{"compound": "(100)-oriented tetragonal CaScTiPt2 surface", "space_group": "I-4m2", "system": "thickness t = 10.9 Å", "method": "HISS", "work function [eV]": 3.31}
{"compound": "Sc5PdGa4", "space_group": "P4/mmm", "system": "(110) surface, 9.4 Å film", "method": "HSE", "density of states within about 0.2 eV of the Fermi level [states/eV per atom]": 0.561}
{"compound": "RhAs3", "space_group": "Im-3", "method": "r²SCAN", "lattice constant a [Å]": 8.499, "lab value": "a = 8.443 Å (skutterudite, 298 K)"}
{"compound": "NiAu4", "space_group": "I4/m", "system": "(101) surface, 10.0 Å film", "method": "r²SCAN", "work function [eV]": 5.04}
{"compound": "monoclinic Li4Al2GaBSe8", "space_group": "C2", "method": "HSE", "volume [Å³ per atom]": 21.8}
{"compound": "UIrSi3", "space_group": "I4mm", "method": "MACE-MPA-0 (machine-learned potential)", "volume [Å³ per atom]": 16.9}
{"compound": "BaAg2O2", "space_group": "I41/amd", "method": "GGA-PBEsol", "formation energy [eV per atom]": -1.15}
{"compound": "(100)-oriented monoclinic Au3Sn2Bi surface", "space_group": "P21/m", "system": "thickness t = 14.4 Å", "method": "TM", "remark": "doubtful: it includes the strain energy of another functional's geometry", "surface energy [J/m²]": 0.63}
{"compound": "monoclinic Zr3Nb2CN4", "space_group": "Cm", "system": "W_{Nb} defect (next to 3 C and 3 N), substituted fraction x = 1/6", "method": "r²SCAN", "density of states within about 0.4 eV of the Fermi level [states/eV per atom]": 0.319}
{"compound": "ScAuSn", "space_group": "P63mc", "method": "CHGNet 0.3.0 (machine-learned potential)", "volume [Å³ per atom]": 21.9, "lab value": "ScAuSn (F-43m): volume 22.04 Å³/atom (diffraction)"}
{"compound": "hexagonal HfIr3B4", "space_group": "P63/m", "system": "Hf_{Ir}^0 defect, 32 atoms/cell", "method": "GGA-PBEsol", "density of states within about 0.4 eV of the Fermi level [states/eV per atom]": 0.272}
{"compound": "triclinic CoPtSe4", "space_group": "P1", "method": "PET-OMat-S (machine-learned potential)", "remark": "doubtful: it includes the strain energy of another functional's geometry", "formation energy [eV per atom]": -0.33}
{"compound": "tetragonal V10MnCuSi4", "space_group": "I-42m", "method": "PET-OMat-S (machine-learned potential)", "shear modulus (Hill average) [GPa]": 83.88, "Young's modulus (Hill average) [GPa]": 217.8, "highest zone-centre vibration of the computed cell [cm⁻¹]": 372.9, "energy of mixing from V5MnSi2 and V5CuSi2 in the P-4m2 structure [meV/atom]": -8.992, "Poisson's ratio (Hill average)": 0.298, "longitudinal speed of sound in a polycrystal [km/s]": 6.965}
{"compound": "tetragonal RhAu2Zn3", "space_group": "P4/mmm", "system": "Zn_{Au}^0 defect, 24 atoms/cell", "method": "r²SCAN", "mean outward shift of the defect site's first shell of neighbours [Å]": -0.020, "largest shift of a host atom [Å]": 0.182}
{"compound": "tetragonal Mg2Sn5", "space_group": "P4/mbm", "method": "PET-MAD-S 1.6 (machine-learned potential)", "remark": "without LO-TO splitting", "highest zone-center phonon frequency [cm⁻¹]": 216}
{"compound": "orthorhombic TaRh2", "space_group": "Cmcm", "method": "DFT-LDA", "remark": "doubtful: it includes the strain energy of another functional's geometry", "formation energy [eV per atom]": -0.54}
{"compound": "Heusler MnCo2Ge", "system": "Ta_{Ge} defect, Ta doping level: 12.5%", "method": "PBEsol+DMFT", "largest lasting moment of a d shell in the paramagnet [μB]": 3.461, "largest instantaneous moment of a d shell [μB]": 3.625}
{"compound": "Nb3Te", "space_group": "Pm-3n", "method": "revTPSS", "density of states within about 0.4 eV of the Fermi level [states/eV per atom]": 0.527}
{"compound": "(001)-oriented tetragonal Au2Cu surface", "space_group": "I4/mmm", "system": "thickness t = 17.2 Å", "method": "HSEsol+SOC", "remark": "doubtful: it includes the strain energy of another functional's geometry", "surface energy [J/m²]": 1.03}
{"compound": "cubic InAu3", "space_group": "Fm-3m", "method": "r²SCAN", "remark": "doubtful: the cell and its end members may not have kept one structure", "energy of mixing from Au and In in the Im-3m structure [meV/atom]": -123.5}
{"compound": "orthorhombic Nb2Co3Ag", "space_group": "Ama2", "method": "HSE", "remark": "doubtful: it includes the strain energy of another functional's geometry", "formation energy [eV per atom]": 0.59}
{"compound": "monoclinic ordered Mg0.5Cd0.5Se0.25Te0.75", "space_group": "Pm", "method": "HSE", "volume [Å³ per atom]": 32.7}
{"compound": "tetragonal Hf4NiSi", "space_group": "I422", "system": "Mn_{Ni} defect, substituted fraction x = 1/4", "method": "GGA-PBEsol", "remark": "doubtful: the average over energy may be far from the value at the Fermi level itself, and can even change the other way", "density of states within about 0.4 eV of the Fermi level [states/eV per atom]": 1.042}
{"compound": "monoclinic Hf2TaSe3Te3", "space_group": "Cm", "system": "free-standing 2D crystal, 1 ML", "method": "DFT-LDA", "remark": "doubtful: it includes the strain energy of another functional's geometry", "formation energy [eV per atom]": -0.80}